PBE0 run on lithium bromide (LiBr) (space group No. 194) finished: theoretical smallest direct gap = 6.747 eV; vs experimental value: LiBr (Fm-3m): band gap = 7.9 eV
CHGNet 0.3.0 (machine-learned potential) run on bcc niobium finished: bulk modulus = 132 GPa; vs experimental value: bulk modulus = 170 GPa
PBEsol run on CoCu₂Al (space group No. 166) finished: density = 7.376 g/cm³, mean distance to the nearest neighbour = 2.533 Å, lattice constant a = 2.591 Å, lattice constant c = 24.74 Å, mean distance from the Co site to its 12 nearest neighbours = 2.555 Å
r2SCAN run on ThInTe (space group No. 129), keeping the ThBiTe lattice finished: elastic constant C33 = 83.49 GPa, elastic constant C44 = 32.95 GPa, Poisson's ratio (Hill average) = 0.252, longitudinal speed of sound in a polycrystal = 3.366 km/s, transverse speed of sound in a polycrystal = 1.937 km/s, elastic Debye temperature = 202.7 K